According to hybrid DFT (HSE06), RbKH2S2O6 (space group P1) (-1.5% uniaxial strain along [001]) has a calculated Eg^dir of 6.526 eV, a strain energy Es of 0.379 meV atom⁻¹ and an axial stress under uniaxial loading (tensile positive) of -0.344 GPa. At the r2SCAN+D3(BJ) level, monoclinic C10H10Cl4N2Pt (space group C2/m) shows a calculated Eg^dir of 0.987 eV. According to hybrid DFT (HSE06), monoclinic CdGaSiN3 (space group Cc) (lattice parameters set to ZnGaSiN3 values) has a calculated Eg^dir of 4.200 eV and a median energy of optical excitations of 10.18 eV. According to GW (G₀W₀@r2SCAN), orthorhombic Rb2TlPO4 (space group Imm2) (lattice parameters set to K2TlPO4 values) has a calculated Eg^dir of 6.069 eV and a median energy of optical excitations of 12.52 eV. At the optB88-vdW level, monoclinic Sr2MoO5 (space group C2) shows a calculated Eg^dir of 3.006 eV. According to EV93, monoclinic ordered Sn0.5Ge0.5Se0.25Te0.75 (space group Pm) (+1.6% uniaxial strain parallel to [010]) has a calculated Eg^dir of 0.584 eV. According to hybrid DFT (HSE06), orthorhombic GaAl2BN4 (space group Imm2) has a calculated Eg^dir of 4.058 eV. At the hybrid DFT (HSE06) level, UCdO4 (space group Cmmm) (+2.4% uniaxial strain along [001]) shows a calculated Eg^dir of 3.877 eV. At the r2SCAN+D3(BJ) level, monoclinic AgNCO (space group P21/m) (under 1.5 GPa pressure) shows a calculated Eg^dir of 3.444 eV. At the hybrid DFT (HSE06) level, orthorhombic NaAuSe (space group Cmme) shows a calculated Eg^dir of 3.285 eV. According to hybrid DFT (HSE06), monoclinic silver tantalate (space group C2/m) has a calculated Eg^dir of 3.613 eV. At the DFT (LDA) level, β-gallium selenide (-0.5% uniaxial strain parallel to [0001]) shows a calculated Eg^dir of 0.776 eV. Experimentally, unstrained GaSe (P63/mmc) has a smallest direct gap of 1.97 eV (powder, diffuse reflectance). According to GW (G₀W₀@r2SCAN), K2S3 (space group Cmc21) (+2.4% uniaxial strain along [100]) has a calculated Eg^dir of 3.265 eV. At the rVV10 level, triclinic C14H14Cl2N2OZn (space group P-1) (remark: doubtful: the cell isn't fully relaxed) shows a calculated Eg^dir of 1.841 eV. According to HSE06+D3, C6F15P (space group R-3) (at 3 GPa) has a calculated Eg^dir of 6.236 eV. At the PBE0 level, Pb4MgS2Se3 (space group R-3m) shows a calculated Eg^dir of 1.468 eV. At the DFT (r2SCAN) level, C5FeSe5 (space group C2/c) shows a calculated Eg^dir of 1.876 eV. At the HSE06+D3(BJ) level, C6H14N4O4Te2 (space group P-1) shows a calculated Eg^dir of 2.700 eV. According to GW (G₀W₀@PBE), GeSiO4 (space group I41md) (+3% biaxial strain in the (001) plane) has a calculated Eg^dir of 5.314 eV. According to TASK, hexagonal nitrogen (space group P63/mmc) ((0001) plane strained biaxially by +1%) has a calculated Eg^dir of 8.505 eV. Experimentally, N2 (Pa-3) has an optical gap of 8.5 eV (film, 6 K, VUV absorption). According to MS2, rhombohedral KSc2NbO6 (space group R3) has a calculated Eg^dir of 3.944 eV. According to DFT-PBEsol, tetragonal P3Cl14Br (space group I4/m) (-2% uniaxial strain parallel to [110]) has a calculated Eg^dir of 2.026 eV. According to hybrid DFT (HSE06), orthorhombic PbFBr (space group Cmcm) has a calculated Eg^dir of 3.810 eV. At the DFT (r2SCAN) level, orthorhombic Al5Sb3Se3 (space group Pmm2) (+0.8% uniaxial strain parallel to [010]) shows a calculated Eg^dir of 1.137 eV. At the hybrid DFT (HSE06) level, monoclinic ZnCdHg4Se2Te4 (space group C2) shows a calculated Eg^dir of 1.951 eV and a hole effective mass (harmonic mean over directions) of 1.461 m_0. According to B1WC, tetragonal ordered Ba0.5Sr0.5Se0.75Te0.25 (space group I4/mmm) (under 2 GPa pressure) has a calculated Eg^dir of 2.569 eV. According to HSE06+D3(BJ), triclinic C6H5FN2 (space group P-1) has a calculated Eg^dir of 4.611 eV. At the r2SCANh level, trigonal lead borophosphate (space group P3121) shows a calculated Eg^dir of 5.984 eV. According to TASK, monoclinic C5H5NO3S (space group P21/c) (under 6 GPa pressure) has a calculated Eg^dir of 3.501 eV. At the DFT (r2SCAN) level, tetragonal Rb2TeCl4Br2 (space group I4/mmm) shows a calculated Eg^dir of 2.745 eV. At the GW (G₀W₀@r2SCAN) level, Ca4N2HCl (space group R-3m) shows a calculated Eg^dir of 3.472 eV. According to GLLB-SC, trigonal MgHfN2 (space group P3m1) (ε_biax = -1.5% in the (11-20) plane, all other strains zero) has a calculated Eg^dir of 5.143 eV.